We ran PBE+D2 on wurtzite GaP [P6$_{3}$mc] and found that its mean atomic volume is 19.9 Å3/atom. In the lab, GaP (F-43m) shows a volume of 20.24 Å³/atom (diffraction).

We ran PET-OMAD-S (machine-learned potential) on In$_{2}$GaAlS$_{6}$ [R3] (R3 atomic arrangement with 88% mixed pairs) and found that its mean atomic volume is 19.7 Å3/atom.

We ran PBEsol on RuNiSi$_{4}$ [R$\bar{3}$m] (6 GPa) and found that its mean atomic volume is 13.4 Å3/atom.

When half-Heusler IrMnSb ((111) in-plane biaxial strain of +1.5%) is calculated with MACE-MPA-0 (machine-learned potential), the mean atomic volume is 19.3 Å3/atom.

When TaCrN$_{2}$ [Imm2] is calculated with PBEsol, the mean atomic volume is 9.4 Å3/atom.

We ran PET-OMat-S (machine-learned potential) on InGaNSb [Pm] and found that its mean atomic volume is 23.2 Å3/atom.

We ran WC on Ni$_{3}$Ag$_{3}$Sn$_{2}$ [Pm] ((001) in-plane biaxial strain of +1.2%) and found that its mean atomic volume is 15.8 Å3/atom.

We ran rVV10 on VS$_{2}$ [P$\bar{3}$m1] and found that its mean atomic volume is 17.5 Å3/atom.